When MnFe2Co8Ni (Cmm2) (under biaxial strain of -1.2% in the (001) plane) is calculated with SevenNet-l3i5 (machine-learned potential), the elastic strain energy is 1.204 meV atom⁻¹ and the mean in-plane normal stress in the tension-positive convention is -1.480 GPa. When CdHgPbSe3 (P-6) is calculated with GGA-PBE, the density ρ is 7.373 g/cc, the avg. NN distance rNN is 2.886 Å, the a is 7.315 Å, the c lattice constant is 3.680 Å and the mean Cd-site bond distance (CN = 6) is 2.864 Å. We ran r²SCAN on Ta3SiC4 (P-43m) and found that its formation energy per atom is 0.0 eV per atom. We ran MACE-MPA-0 (machine-learned potential) on Ga2Al2PN3 (Amm2) (chemically ordered, Ama2) and found that its formation energy per atom is -0.7 eV per atom. We ran PBE+D3(BJ) on zirconium chloride (P2/c) (shear strain of +2.4% between the [001] and [010] directions) and found that its avg. NN distance rNN is 2.392 Å, its shortest Cl–neighbor distance in the first coordination shell is 2.322 Å and its longest Cl–X distance (X = first-shell neighbor) is 2.682 Å. When VW (I41/amd) is calculated with r²SCAN (remark: doubtful), the electronic DOS in a window of about ±0.4 eV centered on the Fermi energy is 0.842 states/eV per atom. When ScTaB4 (Pmmm) is calculated with MACE-MPA-0 (machine-learned potential) (remark: without LO-TO splitting), the ω_max(Γ) is 805 cm-1. When TaWCo6 (P-6m2) is calculated with GGA-PBEsol, the average volume per atom is 11 A^3/atom. We ran PET-OMAD-S (machine-learned potential) on TiSiC2 (P3m1) (P3m1 site ordering, fraction of unlike pairs = 12%) and found that its formation energy per atom is -0.1 eV per atom. When carbon dioxide (P42/mnm) is calculated with MACE-MPA-0 (machine-learned potential), the energy relative to the P6222 phase is 654.9 meV atom⁻¹. We ran PET-OMAD-S (machine-learned potential) on SnGe2 (Pnnm) (remark: doubtful: it relaxed to a cell whose proportions differ from the given one's by over 8%) and found that its average volume per atom is 23 A^3/atom. Experiment gives unstrained SnPSe3 (P21/c) a volume of 25.25 Å³/atom (diffraction). When SnPSe3 (P21/c) (-2% uniaxial strain along [100]) is calculated with PET-MAD-S 1.6 (machine-learned potential), the average volume per atom is 26 A^3/atom. When Co4B3 (C2/c) (under 2.5 GPa) is calculated with r²SCAN, the electronic DOS in a window of about ±0.4 eV centered on the Fermi energy is 0.757 states/eV per atom, the degree of spin polarisation around EF is -52.92 % and the maximum local spin moment is 1.050 μB. We ran PET-OMat-S (machine-learned potential) on a sheet of ordered W0.5Mo0.5Te2 (uniaxially strained in-plane by -1.5%, normal to a shortest lattice vector) and found that its elastic strain energy is 2.092 meV atom⁻¹ and its uniaxial stress (tension positive) is -1.190 N/m. When ZrTaGe2 (P4/mmm) is calculated with MACE-MPA-0 (machine-learned potential), the formation energy per atom is -0.4 eV per atom. When ordered Cd0.5Zn0.5Te (R3m) is calculated with GGA-PBEsol, the formation energy per atom is -0.4 eV per atom.